[PBE+D3(BJ)] BeSiCTe (#160), 2D sheet, 1 layer: cleaving energy = 0.6 J m⁻²
[DFT (LDA)] B2NP (R3m): calculated direct band gap = 1.462 eV
[rev-vdW-DF2] SnSi₂Ge₃ (#31), (1 0 0)-oriented surface, 4.1 Å film, hydrogen-capped: CBM depth below vacuum = 3.2 eV
[DFT-PBE] InGa3N4 (P3m1): calculated maximum bandgap in the neighbourhood of the Fermi energy = 0.752 eV, calculated energy gap between occupied and unoccupied states = 0.752 eV; vs measured: InGa3N4 (alloy, P63mc): band gap = 2.55 eV (film, 105 nm, 295 K, optical transmission)
[optB88-vdW] 1T-CrTe2 (P-3m1): magnetization M = 0.8 μB/atom; vs measured: saturation moment per atom = 0.7 μB (magnetisation)
[PBE+rVV10L] TiSnS₂Se₂ (#6), 2D sheet, 1 layer: density of states within about 0.2 eV of the Fermi energy = 0.182 states/eV per atom
[DFT (LDA)] rutile iridium(IV) oxide, (1 0 0)-oriented surface, 11.4 Å film (remark: doubtful: it includes the strain energy of another functional's geometry): surface formation energy = 2.6 J m⁻²
[DFT-PBEsol] lithium borocarbide (#194), (112̄0)-oriented surface, 8.2 Å film: IP = 4.5 eV